- TaCo₃Na₂O₈ (P1): PBE+U energy of formation -1.88 eV per atom
- Sn₂Au₃Pd (C2/m): DFT-PBE lattice constant a 14.32 Å, lattice constant b 3.469 Å, lattice constant c 10.29 Å, density 12.32 g/cm³, mean distance to the nearest neighbour 2.773 Å, β of the conventional cell 99.91 °
- AuLi3 (Pm-3m): DFT-PBEsol (remark: doubtful) volume 15.1 Å³ per atom [measured: AuLi3 (Fm-3m): volume = 15.64 Å³/atom (diffraction)]
- B₂NAs (P4̄m2), -1.5% strain applied along the [001] axis: HSEsol computed band gap 0.62 eV
- TiO2 (Fd-3m): DFT-r2SCAN computed smallest direct gap 3.764 eV [measured: TiO2 (anatase, I41/amd): smallest direct gap = 3.5 eV]
- Mn₄N (Pm3̄m): DFT-PBE (remark: doubtful) net moment 0.29 μB per atom [measured: saturation moment per atom = 0.24 μB (net moment per unit cell of Mn4N)]
- ZrTiSi4 (Amm2): DFT-PBEsol energy of formation -0.71 eV per atom
- GePbCSn (R3m): LAK computed band gap 0.00 eV